body-centered cubic gold; BLYP; average Fermi velocity 14.23 10⁵ m/s
tungsten disulfide (WS2), nanosheet, biaxial strain ε_∥ = +1%; PBE; harmonic mean of the directional hole effective masses 2.131 m0; E_strained − E_unstrained 3.166 meV atom⁻¹; average in-plane stress σ_2D (+ tensile, − compressive) 1.675 N/m
CuSn2ZnO4 (space group #99), external pressure of 2 GPa; r2SCAN+rVV10; atomic volume 13.5 Å^3/atom
Ba2WTeO8 (space group #82); PBE; computed direct gap E_g,dir 3.232 eV
RbPbI2Br (space group #123), external pressure of 3 GPa; PBE; atomic volume 42.7 Å^3/atom
anatase-type zirconia; MACE-MPA-0 (machine-learned potential); atomic volume 15.0 Å^3/atom; vs measured: ZrO2 (P21/c): volume = 11.73 Å³/atom (298 K, diffraction)
GaAlNP (space group R3m); r2SCAN+D4; E_form -0.65 eV/atom
bismuth tellurochloride (BiTeCl) (space group #186); HSE06@PBE; computed band-gap energy 1.70 eV; vs measured: band gap = 0.7 eV (polar hexagonal layered, optical spectroscopy)